Calculated properties

| Crystal | Symmetry | Case | Theory | Cell volume per atom [A^3/atom] | observed |
|---|---|---|---|---|---|
| HfTi3O8 | Cm | -2.4% biaxial strain in the (001) plane | PET-MAD-S 1.6+D3(BJ) (machine-learned potential) | 12.1 | - |
| Sr2Zr2P3Cl3 | No. 38 | - | PET-OMAD-S (machine-learned potential) | 23.8 | - |
| Y3AlO6 | No. 8 | -2.4% biaxial strain parallel to (001) | PET-OMAD-S (machine-learned potential) | 13.4 | - |
| Zn4CuGaO6 | No. 10 | - | PBEsol | 9.9 | - |
| P-AuBr | - | +0.8% biaxial strain parallel to (001) | PBE+D3(BJ) | 27.4 | unstrained AuBr (P42/ncm): volume = 28.02 Å³/atom (diffraction) |
| Ba2FeNbO6 | No. 123 | - | CHGNet 0.3.0 (machine-learned potential) | 14.0 | - |
| Mo2FeB2 | No. 127 | - | PBEsol | 10.2 | volume = 10.60 Å³/atom (diffraction) |
| Ta2NbCo9 | P-3m1 | +1% biaxial strain in the (10-10) plane | PET-MAD-S 1.6 (machine-learned potential) | 11.8 | - |
| Cs2Au2Br5Cl | Fmm2 | - | PET-OMat-S (machine-learned potential) | 36.8 | - |
| SrMg2N2 | No. 164 | -1.2% biaxial strain parallel to (0001) | MACE-MPA-0+D3(BJ) (machine-learned potential) | 14.0 | - |
| AgAlSeS | No. 24 | - | LAK | 23.9 | - |
| Rb2PdC2 | No. 164 | +1.5% biaxial strain parallel to (0001) | PET-MAD-S 1.6+D3(BJ) (machine-learned potential) | 26.3 | unstrained Rb2PdC2 (P-3m1): volume = 26.30 Å³/atom (diffraction) |